DFT results

vdW-DF-cx run on LaYC2I2 (#8) finished: calculated energy gap = 0.00 eV
HSE06@PBE run on Mg2Zn3CdO6 (#8) finished: calculated energy gap = 2.87 eV
GGA-PBE run on YSi2TaO8 (#119) finished: calculated energy gap = 3.34 eV
HSE06@PBE run on SnGeSeTe, freestanding sheet, +1% uniaxial strain along a shortest lattice vector finished: calculated energy gap = 0.99 eV
DFT-LDA run on hexagonal Ge2Sb2Te5 (P-3m1), -3% biaxial strain in the (0001) plane, other dimensions held finished: calculated energy gap = 0.00 eV [experimental value: unstrained Ge2Sb2Te5 (hexagonal, P-3m1): optical gap 0.5 eV]
PBE0 run on Sc4In3GaN8 (#6) finished: calculated energy gap = 2.90 eV
TPSS run on Nb2W3C2N3 (Pm), +2% biaxial strain in the (010) plane finished: calculated energy gap = 0.00 eV
PBE+D3(BJ) run on WMoS3Te (P3m1), +0.8% biaxial strain in the (0001) plane finished: calculated energy gap = 0.16 eV
HSE06 hybrid DFT run on Pb2ZrRuO6 (#99) finished: calculated energy gap = 0.00 eV
GGA-PBE run on Fe6Cd2CN (P4/mmm) finished: calculated energy gap = 0.00 eV
revPBE run on SnSi5C3Ge3 (#156) finished: calculated energy gap = 0.00 eV
GGA-PBE run on FeMo2 (#164), P-3m1 order with 67% unlike pairs finished: calculated energy gap = 0.00 eV
HSE06@PBE run on MgZn2O3 (#146), at 5 GPa finished: calculated energy gap = 3.43 eV [experimental value: MgZn2O3 (alloy, P63mc): band gap 3.99 eV (film, optical transmission)]
GGA-PBEsol run on BaCaZr2O6 (P4/mmm) finished: calculated energy gap = 3.21 eV
HSE06@PBE run on PdTe2, sheet finished: calculated energy gap = 1.87 eV
GGA-PBEsol run on GaAl3S6 (R3), +1.6% biaxial strain in the (0001) plane, other dimensions held finished: calculated energy gap = 1.67 eV
DFT-LDA run on BaAg2SnS4 (#23), +1% biaxial strain in the (001) plane finished: calculated energy gap = 0.27 eV [experimental value: unstrained BaAg2SnS4 (I222): band gap 1.77 eV (powder, UV-Vis-NIR diffuse reflectance)]
r2SCAN meta-GGA run on ordered Zr0.25Ti0.75N (#221), +2% uniaxial strain along [001], other dimensions held finished: calculated energy gap = 0.00 eV
LDA+U run on CdCl2-type NiCl2 (#166), -4.5% biaxial strain in the (0001) plane, other dimensions held finished: calculated energy gap = 2.70 eV [experimental value: unstrained NiCl2 (R-3m): band gap 4.7 eV (single crystal, 100 K, photoconductivity)]
HSE06@PBE run on 4H-SiC (P63mc), +4.5% biaxial strain in the (0001) plane, other dimensions held finished: calculated energy gap = 2.82 eV [experimental value: unstrained SiC (4H, P63mc): band gap 3.3 eV (approximate)]
r2SCAN meta-GGA run on Ta4VN5 (#187), +1.6% biaxial strain in the (0001) plane finished: calculated energy gap = 0.00 eV
GW (G₀W₀@LDA) run on RbCl (Pm-3m), +3.6% uniaxial strain along [110], other dimensions held finished: calculated energy gap = 7.58 eV [experimental value: unstrained RbCl (NaCl structure, Fm-3m): band gap 8.35 eV]
DFT-LDA run on Mg6S4TeSe (P3), -1.2% biaxial strain in the (0001) plane finished: calculated energy gap = 2.37 eV
PBE+D3(BJ) run on SnZrGe2O8 (#25) finished: calculated energy gap = 0.88 eV